We ran r2SCAN meta-GGA on YPd4Au3O12 in Im-3 and found that its bulk modulus B is 207 GPa. When monoclinic Co(SCN)2 (cobalt thiocyanate) in C2/m, no. 12 is calculated with r²SCAN+rVV10, the cell volume per atom is 15.0 Å3/atom. Experiment gives Co(SCN)2 (C2/m) a volume of 16.72 Å³/atom (300 K, diffraction). We ran HSE06 hybrid DFT on monoclinic thallium scandium protactinium telluride Tl3ScPa2Te6 in C2/m, no. 12 and found that its calculated bandgap energy is 0.00 eV. We ran r²SCAN+U shifted to the HSE06 gap on monoclinic CuV2(P2O7)2 in P21/c, no. 14 and found that its refractive index n for 589 nm light polarised nearly normal to the b–c plane is 1.76, its refractive index n_b at 589 nm is 1.77 and its index of refraction at 589 nm for light polarized 7° from the c-axis is 1.90. When orthorhombic La-Y-Pt compound LaYPt2 in Amm2, no. 38 is calculated with r2SCAN meta-GGA, the occupation n_5d per La atom is 2.2, the normalized first moment of the occupied La 5d projected density of states about E_F is -2.88 eV, the occupation n_4f per La atom is 0.2, the normalized first moment of the occupied La 4f projected density of states about E_F is -2.50 eV, the occupation n_4d per Y atom is 1.9 and the normalized first moment of the occupied Y 4d projected density of states about E_F is -2.63 eV. We ran r²SCAN+rVV10 shifted to the HSE06 gap on K2ReOCl5 in Pnma and found that its long-wavelength index of refraction is 1.85, its high-frequency relative permittivity is 3.40, its real refractive index (589 nm) is 1.92, its long-wavelength birefringence is 0.017, its birefringence at a wavelength of 589 nm is 0.013 and its lowest photon energy with direct absorption coefficient α_dir ≥ 1 μm⁻¹ is 2.30 eV. We ran r²SCAN+rVV10 on trigonal RbLiSeCl6 in P312, no. 149 and found that its size of the Cl NMR quadrupolar coupling C_Q is 42.9 MHz and its maximum chlorine nuclear quadrupole resonance (NQR) frequency is 21.5 MHz. We ran r²SCAN+rVV10 on triclinic C13H9ClN2O4 in P-1, no. 2 and found that its E_f is -0.30 eV/atom. When hexagonal Mg-Ni-Sn compound MgNi6Sn in P-6m2, no. 187 is calculated with r2SCAN meta-GGA, the average Bader charge of Mg is 1.59 e, the average Bader charge of Ni is -0.35 e and the average Bader charge of Sn is 0.51 e. We ran r²SCAN + SOC on SrAgTeBr in R-3m and found that its valence-band spin splitting is 0.00 meV, its valence-band linear Rashba/Dresselhaus spin-splitting coefficient is 0.00 eV Å, its spin splitting of the conduction band is 0.00 meV and its coefficient α of the linear-in-k spin splitting in the conduction band is 0.00 eV Å. When monoclinic copper indium hafnium sulfide CuInHfS3 in P21/m, no. 11 is calculated with r2SCAN meta-GGA, the occupation n_3d per Cu atom is 9.7, the occupied Cu 3d band center relative to the valence band maximum is -2.45 eV, the occupation n_5s per In atom is 1.9, the occupied In 5s band center relative to the valence band maximum is -3.25 eV, the occupation n_5p per In atom is 0.9 and the occupation n_5d per Hf atom is 2.7. We ran r²SCAN+rVV10 on monoclinic La6Sb3Se2S in C2/m, no. 12 and found that its density of states at the Fermi energy including spin-orbit interaction is 0.43 per eV per atom.